* CaZn2As2 (calcium zinc arsenide) (space group P-3m1, No. 164), (10-11) surface: HSE06, as a correction to r2SCAN+rVV10 (remark: about 0.4 eV more on a face of like energy) ionisation energy by HSE06 3.99 eV, electron affinity by HSE06 at the most stable face 2.71 eV
* Ba2Si (barium silicide) (space group Pnma, No. 62), (001) surface: DFT-r2SCAN ionization potential 1.98 eV
* Ca-Mg-Bi compound CaMg2Bi2 (space group P-3m1, No. 164): r2SCAN+rVV10 volume 29.7 Å³/atom [expt.: volume 29.76 Å³/atom (diffraction)]
* Hf2AgN (space group P63/mmc): DFT-r2SCAN density 12.38 g/cm³, cohesive energy 6.02 eV/atom, states at Fermi level 0.272 per eV per atom
* Mg1 Sb2 Si1(100) surface (space group I-42d, No. 122): r2SCAN+rVV10 surface energy 0.73 J/m2
* H1 K1 O7 S2 (space group P21/c, No. 14): DFT-r2SCAN shear modulus 9 GPa, Young's modulus 22 GPa
* Cu5GeO4 (space group P21/c): DFT-HSE06 volume 12.2 Å³/atom
* B1 C4 N4 Rb1 (space group I41/a, No. 88): r2SCAN+rVV10 calculated band gap 6.58 eV
* TlMoF4 (space group C2/c): r2SCAN+U bulk modulus 30 GPa
* Fe-Al compound Fe8Al (space group R-3, No. 148), (3-1-21) surface: DFT-r2SCAN surface energy 2.60 J/m2
* PuNbO4 (plutonium niobium oxide) (space group C2/c, No. 15): DFT-r2SCAN elongation of the equilibrium shape 1.15, flatness of the equilibrium shape 1.361, share of the equilibrium shape on its main form of face 27 %, mean surface energy of the equilibrium shape 0.94 J/m², formation energy of a 5 nm particle -3.166 eV per atom, sphericity of the equilibrium shape 0.91
* SrBi2O4 (strontium bismuth oxide) (space group C2/m, No. 12): r2SCAN+rVV10 magnetic moment 0.00 μB/atom
* Zr-Ru-In compound Zr3Ru4In (space group Im-3m, No. 229): DFT-r2SCAN volume 16.9 Å³/atom
* Ag1 Al1 S1 Te1(010) surface (space group Cc, No. 9): r2SCAN+rVV10 ionization potential 5.68 eV
* Sm-Co-Ga compound SmCoGa2 (space group Cmmm, No. 65), (131) surface: RPBE adsorption energy of H by RPBE -0.43 eV, adsorption energy of S by RPBE -1.99 eV, adsorption energy of H less that of S by RPBE 1.56 eV
* RbAgZrS3 (space group P21/m): DFT-r2SCAN density 4.23 g/cm³, energy above competing phases -32 meV/atom, cohesive energy 4.42 eV/atom
* Sb1 Se1 Th1 (space group P4/nmm, No. 129): DFT-r2SCAN bulk modulus 84 GPa
* Ti5As3 (titanium arsenide) (space group Pnma, No. 62): r2SCAN+rVV10 volume 15.8 Å³/atom
* La1 Nb1 O12 P2 S1 (space group Cc, No. 9): r2SCAN+rVV10 magnetic moment 0.00 μB/atom
* HfTi4N4 (space group Cm): r2SCAN+rVV10 density 7.22 g/cm³, cohesive energy 6.89 eV/atom, states at Fermi level 0.466 per eV per atom
* Ag1 B1 O4 Zn2(110) surface (space group I-42m, No. 121): DFT-r2SCAN surface energy 0.92 J/m2
* Ag3 As1 Se4 (space group Pmn21, No. 31): DFT-r2SCAN electronic permittivity by r2SCAN 10.60
* MAX-phase Hf2SnN: r2SCANh formation energy -1.09 eV/atom
* La4YTe7 (lanthanum yttrium telluride) (space group C2/m, No. 12), (101) surface: r2SCAN+rVV10 surface energy 0.56 J/m2
* Ca3PbV12O32 (calcium lead vanadium oxide) (space group C2/m, No. 12): DFT-HSE06 (remark: the magnetic order is undecided) magnetic moment 0.08 μB/atom
* ZrPt (space group Cmcm), (111) surface: DFT-r2SCAN adsorption energy of F by r2SCAN -2.083 eV
* Ti-W compound Ti3W13 (space group Amm2, No. 38), (111) surface: DFT-r2SCAN surface energy 3.21 J/m2
* Ta-Nb-Ru compound Ta2Nb2Ru (space group I4/mmm, No. 139): DFT-r2SCAN shear modulus 83 GPa, Young's modulus 221 GPa
* Ta-W compound TaW3 (space group Immm, No. 71): r2SCAN, Reuss's bound at 300 K Reuss bulk modulus at 300 K by r2SCAN 284.7 GPa
* Sr4Hf3SnO12 (strontium hafnium tin oxide) (space group P-1, No. 2): DD-RSH-CAM with spin-orbit coupling calculated band gap 7.27 eV
* B6 Ge2 O16 Sr3 (space group P-1, No. 2): DFT-HSE06 least vertical distance from the electrons' band to the next, near its edge, in HSE06, up to 5 eV 1.15 eV
* Sr3Ga4O9 (strontium gallium oxide) (space group P-1, No. 2): an optimally tuned hybrid with spin-orbit coupling calculated band gap 5.89 eV